Computed values

MACE-MPA-0 (machine-learned potential) predicts that hexagonal Mo₂AsP (P6̄m2) has a wavenumber of the lowest-lying optical phonon at the Brillouin zone centre (negative if imaginary) of 142.5 cm-1.
LDA gives orthorhombic GeSi₂ (Imm2) a wavenumber of the lowest-lying optical phonon at the Brillouin zone centre (negative if imaginary) of 104.0 cm-1.
PBE gives orthorhombic SnSi₃ (Fmm2) (biaxial ε∥ = -0.75%, (010) plane) a wavenumber of the lowest-lying optical phonon at the Brillouin zone centre (negative if imaginary) of 93.05 cm-1.
PBEsol predicts that hexagonal GaAs (P6₃mc) (in the unit cell of GaP) has a wavenumber of the lowest-lying optical phonon at the Brillouin zone centre (negative if imaginary) of 32.96 cm-1.
PET-OMat-S (machine-learned potential) predicts that MnP-type PdGe (Pnma) has a wavenumber of the lowest-lying optical phonon at the Brillouin zone centre (negative if imaginary) of 83.53 cm-1.
PBE predicts that trigonal Al₂Cu (P3̄m1) (biaxial ε∥ = +3%, (112̄0) plane) has a wavenumber of the lowest-lying optical phonon at the Brillouin zone centre (negative if imaginary) of 134.8 cm-1.
PET-OMat-S (machine-learned potential) predicts that ZrWSiN (R3m) has a wavenumber of the lowest-lying optical phonon at the Brillouin zone centre (negative if imaginary) of 115.8 cm-1.
PBEsol gives tetragonal KCdSb (P4/nmm) (remark: doubtful) a wavenumber of the lowest-lying optical phonon at the Brillouin zone centre (negative if imaginary) of 35.78 cm-1.
PBE predicts that Sc2AlN3 (I4/mmm) (+3% uniaxial strain along [110], other dimensions held) has a wavenumber of the lowest-lying optical phonon at the Brillouin zone centre (negative if imaginary) of -173.9 cm-1.
MACE-MPA-0 (machine-learned potential) gives monoclinic YSc₂Al₃N₆ (Cm) a wavenumber of the lowest-lying optical phonon at the Brillouin zone centre (negative if imaginary) of 114.8 cm-1.
PBEsol gives tetragonal HfAlC₂ (P4/mmm) a wavenumber of the lowest-lying optical phonon at the Brillouin zone centre (negative if imaginary) of 166.1 cm-1.
PBE predicts that rhombohedral CdZrN₂ (R3̄m) (in the unit cell of SrZrN₂) has a wavenumber of the lowest-lying optical phonon at the Brillouin zone centre (negative if imaginary) of -67.12 cm-1.
PET-OMAD-S (machine-learned potential) predicts that SiGe7 (P-43m) (-1.6% biaxial strain in the (111) plane) has a wavenumber of the lowest-lying optical phonon at the Brillouin zone centre (negative if imaginary) of 68.20 cm-1.
LDA predicts that fluorite-type CoSi₂ (Fm3̄m) has a wavenumber of the lowest-lying optical phonon at the Brillouin zone centre (negative if imaginary) of 345.4 cm-1.
rVV10 gives rhombohedral GeSb₂S₄ (R3m) (pressure: 3 GPa) a wavenumber of the lowest-lying optical phonon at the Brillouin zone centre (negative if imaginary) of 51.54 cm-1.
PET-OMat-S (machine-learned potential) predicts that tetragonal GeBi₂Te₄ (I4̄m2) has a wavenumber of the lowest-lying optical phonon at the Brillouin zone centre (negative if imaginary) of -98.29 cm-1.
r2SCAN gives trigonal TiSiC₂ (P3m1) (in the unit cell of HfSiC₂) a wavenumber of the lowest-lying optical phonon at the Brillouin zone centre (negative if imaginary) of 115.3 cm-1, an average high-frequency dielectric constant of 11.43 and a polarization-averaged long-wavelength refractive index of 3.380.
PBE predicts that hexagonal CdTe (P6₃mc) has a wavenumber of the lowest-lying optical phonon at the Brillouin zone centre (negative if imaginary) of 27.36 cm-1.
PBE predicts that orthorhombic ZrAlB₄ (Pmmm) (biaxial ε∥ = +1%, (001) plane) has a wavenumber of the lowest-lying optical phonon at the Brillouin zone centre (negative if imaginary) of 133.2 cm-1.
r2SCAN predicts that tetragonal MoWO₆ (P4/mmm) (biaxial ε∥ = +1%, (001) plane) has a wavenumber of the lowest-lying optical phonon at the Brillouin zone centre (negative if imaginary) of -427.2 cm-1.
PBE predicts that rhombohedral Al₂AsSb (R3m) has a wavenumber of the lowest-lying optical phonon at the Brillouin zone centre (negative if imaginary) of 60.40 cm-1.
PET-OMAD-S (machine-learned potential) predicts that rhombohedral Si₃C (R3m) has a wavenumber of the lowest-lying optical phonon at the Brillouin zone centre (negative if imaginary) of 170.0 cm-1.
PBE predicts that beta-Si3N4 (P63/m) (+1% uniaxial strain along [0001]) has a wavenumber of the lowest-lying optical phonon at the Brillouin zone centre (negative if imaginary) of 174.7 cm-1, an average high-frequency dielectric constant of 4.280, a polarization-averaged long-wavelength refractive index of 2.069 and a linear birefringence (e-ray index minus o-ray index) of 0.029. In experiments on unstrained Si3N4 (P63/m), the electronic permittivity is 4. In experiments on unstrained Si3N4 (β, P63/m), the refractive index is 2.04 (single crystal, at 589 nm, along c, immersion).
PET-MAD-S 1.6 (machine-learned potential) gives B2 CoAl (Pm-3m) (+2.25% uniaxial strain along [001], other dimensions held) a wavenumber of the lowest-lying optical phonon at the Brillouin zone centre (negative if imaginary) of 339.5 cm-1.
r2SCAN predicts that BeSc2P2S (P-6m2) has a wavenumber of the lowest-lying optical phonon at the Brillouin zone centre (negative if imaginary) of 39.22 cm-1.
r2SCAN predicts that hexagonal LiInO₂ (P6₃/mmc) has a wavenumber of the lowest-lying optical phonon at the Brillouin zone centre (negative if imaginary) of -120.5 cm-1.
PBE predicts that trigonal MgZnO₂ (P3m1) (+0.8% uniaxial deformation along [0001]) has a wavenumber of the lowest-lying optical phonon at the Brillouin zone centre (negative if imaginary) of 128.6 cm-1 and an average high-frequency dielectric constant of 3.767.
PET-MAD-S 1.6 (machine-learned potential) predicts that rhombohedral CuBiTe₂ (R3m) has a wavenumber of the lowest-lying optical phonon at the Brillouin zone centre (negative if imaginary) of 14.09 cm-1.
PET-OMAD-S (machine-learned potential) predicts that tetragonal Tl₅Cl₄I (P4/mmm) has a wavenumber of the lowest-lying optical phonon at the Brillouin zone centre (negative if imaginary) of -36.71 cm-1.
SevenNet-0+D3(BJ) (machine-learned potential) gives trigonal Cs₄BiTaF₁₂ (P3̄m1) a wavenumber of the lowest-lying optical phonon at the Brillouin zone centre (negative if imaginary) of -31.06 cm-1.
PET-OMat-S (machine-learned potential) predicts that rhombohedral PtPdSi₄ (R3̄m) has a wavenumber of the lowest-lying optical phonon at the Brillouin zone centre (negative if imaginary) of 44.04 cm-1.
EAM (force field) predicts that monoclinic AgCuAl (C2/m) (remark: doubtful: it relaxed to a cell whose proportions differ from the given one's by over 8%) has a wavenumber of the lowest-lying optical phonon at the Brillouin zone centre (negative if imaginary) of 91.35 cm-1.